{"formula": "lithium barium silver sulfide (LiBaAgS2)", "sg": "I-4m2", "case": "start: r²SCAN", "xc": "G₀W₀@r2SCAN", "least direct gap by G0W0 from r2SCAN [eV]": 2.66, "excess of the least direct gap over the band gap by G0W0 from r2SCAN [eV]": 0.00}
{"formula": "alpha-LiMgP", "case": "start: r²SCAN", "xc": "G₀W₀@r2SCAN", "least direct gap by G0W0 from r2SCAN [eV]": 3.81, "excess of the least direct gap over the band gap by G0W0 from r2SCAN [eV]": 1.07}
{"formula": "Ba2SrPb2O7", "sg": "Cmc21", "case": "start: r²SCAN", "xc": "G₀W₀@r2SCAN", "least direct gap by G0W0 from r2SCAN [eV]": 2.09, "excess of the least direct gap over the band gap by G0W0 from r2SCAN [eV]": 0.02}
{"formula": "CsSbF6", "sg": "R-3", "xc": "G₀W₀@r2SCAN", "least direct gap by G0W0 from r2SCAN [eV]": 10.67, "excess of the least direct gap over the band gap by G0W0 from r2SCAN [eV]": 0.08}
{"formula": "LaAuO", "sg": "P4/nmm", "case": "start: r²SCAN", "xc": "G₀W₀@r2SCAN", "least direct gap by G0W0 from r2SCAN [eV]": 1.19, "excess of the least direct gap over the band gap by G0W0 from r2SCAN [eV]": 0.60}
{"formula": "B14Se5", "sg": "Cm", "case": "start: r²SCAN", "xc": "G₀W₀@r2SCAN", "least direct gap by G0W0 from r2SCAN [eV]": 3.54, "excess of the least direct gap over the band gap by G0W0 from r2SCAN [eV]": 0.21}
{"formula": "Rb2GeBr6", "sg": "Fm-3m", "case": "start: r²SCAN", "xc": "G₀W₀@r2SCAN", "least direct gap by G0W0 from r2SCAN [eV]": 2.76, "excess of the least direct gap over the band gap by G0W0 from r2SCAN [eV]": 0.00}
{"formula": "Mg2AsI", "sg": "R-3m", "xc": "G₀W₀@r2SCAN", "least direct gap by G0W0 from r2SCAN [eV]": 2.53, "excess of the least direct gap over the band gap by G0W0 from r2SCAN [eV]": 0.72}
{"formula": "MgBe3SiC3", "sg": "P21/m", "case": "start: r²SCAN", "xc": "G₀W₀@r2SCAN", "least direct gap by G0W0 from r2SCAN [eV]": 3.02, "excess of the least direct gap over the band gap by G0W0 from r2SCAN [eV]": 0.29}
{"formula": "Li-Sr-Bi compound LiSrBi", "sg": "P63/mmc", "case": "start: r²SCAN", "xc": "G₀W₀@r2SCAN", "least direct gap by G0W0 from r2SCAN [eV]": 1.61, "excess of the least direct gap over the band gap by G0W0 from r2SCAN [eV]": 0.01}
{"formula": "cubic perovskite CsCaBr3", "sg": "Pm-3m", "case": "start: r²SCAN", "xc": "G₀W₀@r2SCAN", "least direct gap by G0W0 from r2SCAN [eV]": 7.54, "excess of the least direct gap over the band gap by G0W0 from r2SCAN [eV]": 0.25}
{"formula": "BeB3O5F", "sg": "Pc", "case": "start: r²SCAN", "xc": "G₀W₀@r2SCAN", "least direct gap by G0W0 from r2SCAN [eV]": 11.76, "excess of the least direct gap over the band gap by G0W0 from r2SCAN [eV]": 0.40}
{"formula": "Cs2K3AgAs2", "sg": "C2221", "case": "start: r²SCAN", "xc": "G₀W₀@r2SCAN", "least direct gap by G0W0 from r2SCAN [eV]": 1.35, "excess of the least direct gap over the band gap by G0W0 from r2SCAN [eV]": 0.14}
{"formula": "barium phosphide (Ba3P14)", "sg": "C2", "case": "start: r²SCAN", "xc": "G₀W₀@r2SCAN", "least direct gap by G0W0 from r2SCAN [eV]": 2.54, "excess of the least direct gap over the band gap by G0W0 from r2SCAN [eV]": 0.19}
{"formula": "magnesium aluminum sulfide (MgAl2S4)", "sg": "Pc", "case": "start: r²SCAN", "xc": "G₀W₀@r2SCAN", "least direct gap by G0W0 from r2SCAN [eV]": 5.80, "excess of the least direct gap over the band gap by G0W0 from r2SCAN [eV]": 0.00, "lab value": "MgAl2S4 (Pnma): optical gap 4.33 eV (at 13 K, by optical absorption, on a single crystal)"}
{"formula": "ordered Ba2.5Sr0.5SiO5", "sg": "Fmm2", "xc": "G₀W₀@r2SCAN", "least direct gap by G0W0 from r2SCAN [eV]": 5.87, "excess of the least direct gap over the band gap by G0W0 from r2SCAN [eV]": 0.07}